Calculated properties

CaPtSb<sub>2</sub> (space group P4/nmm) by r2SCAN → average DOS within approximately ±0.2 eV of the Fermi level 0.396 states/eV per atom
CuNbMo<sub>14</sub> (space group Cmmm), at 8 GPa by MACE-MPA-0 (machine-learned potential) → average volume per atom 15.3 Å³/atom
Sr<sub>4</sub>Zn<sub>2</sub>N<sub>2</sub>AsP (space group Pm) by mBEEF (remark: doubtful: it includes the strain energy of another functional's geometry) → formation energy per atom -0.92 eV per atom
BaSrZrTiO<sub>6</sub> (space group F-43m), +3% strain applied along the [001] axis by r2SCAN → average volume per atom 13.7 Å³/atom
Nb5Se2 (space group I4/mmm) by r2SCAN+D3(BJ) → average volume per atom 18.6 Å³/atom
argutite (GeO<sub>2</sub>), -0.5% strain applied along the [100] axis by PET-OMat-S (machine-learned potential) → average volume per atom 9.7 Å³/atom; vs measured: unstrained GeO2 (P42/mnm): volume 9.22 Å³/atom (diffraction)
NbAs2 (space group C2/m), +2.4% biaxial strain in the (001) plane by PET-OMat-S (machine-learned potential) → average volume per atom 19.2 Å³/atom; vs measured: unstrained NbAs2 (C2/m): volume 18.01 Å³/atom (295 K, diffraction)
Ta6SiC2 (space group P-6) by PBEsol → average volume per atom 14.0 Å³/atom
RuCo<sub>4</sub>Ga<sub>3</sub> (space group P4/mmm) by PBEsol+SOC (remark: doubtful) → net spin moment 0.13 Bohr magnetons per atom
TlNa<sub>2</sub>Bi (space group Pmmn) by PET-MAD-S 1.6 (machine-learned potential) → bulk modulus 20 GPa
CaScAl<sub>4</sub> (space group Pmma) by LDA → theoretical band-gap energy 0.00 eV
W<sub>2</sub>MoS<sub>4</sub>Te<sub>2</sub> (space group Cm), under uniaxial strain of +2% in the [010] direction, other dimensions fixed by r2SCAN+D3(BJ) → theoretical band-gap energy 0.84 eV